Simulation summary

GFN1-xTB (tight binding) gives W₂MoS₆ in P3m1, trigonal (-3% (0001) biaxial strain) (remark: doubtful: it relaxed to a cell whose proportions differ from the given one's by over 8%; without LO-TO splitting) a top optical phonon of 465 cm⁻¹. DFT (PBEsol) gives ilmenite-type ZnSnO3 in R-3 a calculated smallest direct gap of 1.464 eV. When it is measured, the band gap is 3.7 eV (powder, optical absorption). PET-OMat-S (machine-learned potential) predicts that KFeTi₂O₆ in P4/mmm, tetragonal (remark: without LO-TO splitting) has a top optical phonon of 690 cm⁻¹. MACE-MPA-0 (machine-learned potential) predicts that erbium monoarsenide in Fm-3m, cubic (remark: without LO-TO splitting) has a top optical phonon of 154 cm⁻¹. DFT-LDA predicts that Al₄Ta₃C₆ in R-3m, rhombohedral (remark: doubtful: it includes the strain energy of another functional's geometry) has an energy of formation of -0.31 eV per atom. EAM (force field) predicts that Ta₂WMo₂ in C2/m, monoclinic (+0.5% (001) biaxial strain) has a volume of 16.6 Å³ per atom. GFN1-xTB (tight binding) predicts that PbGe₇ in P3m1, trigonal has a bulk modulus of 62 GPa. GW (G0W0@LDA) gives H in I4/mmm (+1.2% uniaxial strain along [001]) a calculated band gap of 14.28 eV. As measured, unstrained H2 (P63/mmc) has a band gap of 14.5 eV (vacuum-ultraviolet absorption). WC gives ordered Sn₀.₅Si₀.₅O₂ in I-4, tetragonal a volume of 17.9 Å³ per atom. EAM (force field) gives CoNiCuAl₃ in Amm2, orthorhombic a volume of 13.3 Å³ per atom. BLYP+D3 gives Mg2Zn2S3Se in P3m1 a mean electron mass of 0.20 electron masses. PET-OMat-S (machine-learned potential) predicts that MgB2ZrO6 in R-3 (-2.25% biaxial strain in the (0001) plane) has a volume of 9.9 Å³ per atom. DFT (PBE) gives W3MoS4Se4 in Pm (+1.5% uniaxial strain along [010], other dimensions held) (remark: doubtful) a mean electron mass of 0.68 electron masses. DFT (PBE) predicts that zinc tungsten oxide in P2/c, monoclinic (+0.5% (001) biaxial strain) has a calculated band gap of 2.84 eV. MACE-MPA-0 (machine-learned potential) gives SrPbNd₄O₈ in Amm2, orthorhombic an energy of formation of -3.01 eV per atom. DFT (PBE) predicts that LiRuSn4 in I4/mcm has a volume of 21.2 Å³ per atom. In experiments on it, the volume is 20.43 Å³/atom (diffraction). PET-MAD-S 1.6 (machine-learned potential) predicts that ordered SnS₁.₇₅Se₀.₂₅ in R3m, rhombohedral has a bulk modulus of 46 GPa. HSE03 predicts that wurtzite InN in P63mc (at 3 GPa) has a calculated smallest direct gap of 0.486 eV. Experimentally, InN (wurtzite, P63mc) at ambient pressure has a band gap of 0.7 eV (298 K, approximate). DFT (PBEsol) gives TaNbC in P3m1, trigonal a density of states at the Fermi level of 0.255 states/eV per atom. DFT (PBE) predicts that TaVS₅ in Pm, monoclinic (at 6 GPa) has a density of 4.864 g/cm³, a mean distance to the nearest neighbour of 2.283 Å, a shortest distance from Ta to its first shell of neighbours of 2.336 Å, a longest distance from Ta to its first shell of neighbours of 2.655 Å and a change in volume of -14.36 %. DFT (PBEsol) predicts that Mo₂CrN₃ in Cmc2₁, orthorhombic (+2.4% (001) biaxial strain, out-of-plane dimension fixed) has a mean distance to the nearest neighbour of 2.109 Å, a shortest distance from Mo to its first shell of neighbours of 2.136 Å and a longest distance from Mo to its first shell of neighbours of 2.204 Å. PET-OMat-S (machine-learned potential) predicts that Ag3CuAu2Sn2 in Pm has a lowest optical phonon at the zone centre (negative if imaginary) of 40.62 cm⁻¹. Stillinger-Weber (force field) predicts that 6H-zinc monosulfide in P6₃mc, hexagonal (input structure: variant 1 in space group P63mc) has a volume of 19.7 Å³ per atom. In experiments on ZnS (8-layer polytype, P63mc), the volume is 19.71 Å³/atom (diffraction). DFT (PBE) predicts that SbFeO₃ in R3m, rhombohedral has a hole mass (harmonic mean over directions) of 1.632 m_e and a largest spin moment on one atom of 3.736 μB. MACE-MPA-0 (machine-learned potential) predicts that Fe₄Co in Fmmm, orthorhombic (uniaxial strain ε = +2% along [010]) has a volume of 11.9 Å³ per atom. DFT (r2SCAN) predicts that LaYTa₂O₈ in C2, monoclinic (+0.75% (001) biaxial strain) has an energy relative to the unstrained cell of 0.954 meV/atom and a mean in-plane stress, positive in tension of 1.486 GPa. DFT (PBE) gives Zr₄Fe₆CoSi₆ in Im-3m, cubic a lattice constant a of 7.769 Å. DFT (PBE) predicts that PdCo4Si10 in I4/mmm has a calculated band gap of 0.00 eV. DFT (PBE) gives a two-dimensional (2D) nanosheet of nickelous oxide (using the SnO cell parameters) a density of states within about 0.4 eV of the Fermi level of 0.869 states/eV per atom, a spin polarisation near the Fermi level of -48.01 % and a largest spin moment on one atom of 0.926 μB. DFT (r2SCAN) gives Au3CuSn4 in P2/m a volume of 21.9 Å³ per atom. DFT (r2SCAN) predicts that B1 germanium carbide has a density of states within about 0.2 eV of the Fermi level of 0.394 states/eV per atom, a mean Fermi velocity of 7.134 10⁵ m/s and an energy relative to the R3m structure of 925.9 meV/atom. DFT (PBE) gives Pb₂RuO₄ in I4/mmm, tetragonal an energy of formation of -0.97 eV per atom.